DFT results

AgTe4 (C2) by r²SCAN+rVV10 → computed band gap 0.29 eV
CdGaSSb (No. 24) by DFT (r2SCAN) → computed band gap 0.45 eV
CsCl-type PdZn by DFT (r2SCAN) → computed band gap 0.00 eV
RuS (P63/mmc) by hybrid DFT (HSE06) → computed band gap 0.00 eV
BP3O6N2 (P1) by GW (G0W0@r²SCAN) → computed band gap 9.28 eV
AcBe2O5Sm (No. 5) by hybrid DFT (HSE06) (remark: 4f levels left out) → computed band gap 5.36 eV
Ga12PdPt4 (No. 164) by DFT (r2SCAN) → computed band gap 0.00 eV
3R-AgO2Sc by hybrid DFT (HSE06) → computed band gap 3.53 eV; vs experiment: optical gap = 3.8 eV (powder, diffuse reflectance)
Cr2N3Nb (No. 194) by hybrid DFT (HSE06) → computed band gap 0.00 eV
Ag3PSe4 (No. 31) by hybrid DFT (HSE06) → computed band gap 1.31 eV
Bi2CdHgMg2Na6O12 (No. 3) by hybrid DFT (HSE06) → computed band gap 2.24 eV
O3Rb2Te (No. 147) by DFT (r2SCAN) → computed band gap 3.93 eV
tetragonal perovskite O3SnTi by DD-RSH-CAM with spin-orbit coupling → computed band gap 2.76 eV; vs experiment: O3SnTi (R-3): band gap = 1.82 eV (powder, diffuse reflectance)
Cu2KTe4V (No. 40) by r²SCAN+rVV10 → computed band gap 0.59 eV
Au4Cu9Sr (No. 162) by DFT (r2SCAN) → computed band gap 0.00 eV
Al3CuLi2Pt2Ti3 (No. 44) by B3LYP → computed band gap 1.14 eV
Ge2Mg2Na2Sr (No. 166) by HSE06+D3 → computed band gap 0.18 eV
Li3InP2 (P42/nmc) by hybrid DFT (HSE06) → computed band gap 1.83 eV; vs experiment: Li3InP2 (I41/acd): band gap = 1.99 eV (powder, UV-Vis reflectance)
B2MgSe4 (No. 82) by hybrid DFT (HSE06) → computed band gap 3.41 eV
F10Si3 (No. 4) by hybrid DFT (HSE06) → computed band gap 3.99 eV
Ba2SiSb4 (P-1) by hybrid DFT (HSE06) → computed band gap 0.00 eV
B6Cs4Sb11 (No. 146) by hybrid DFT (HSE06) → computed band gap 1.13 eV
BiFeO3 (Pna21) by hybrid DFT (HSE06) → computed band gap 3.23 eV
B4Hg3O10Sr (No. 1) by an optimally tuned hybrid with spin-orbit coupling → computed band gap 4.94 eV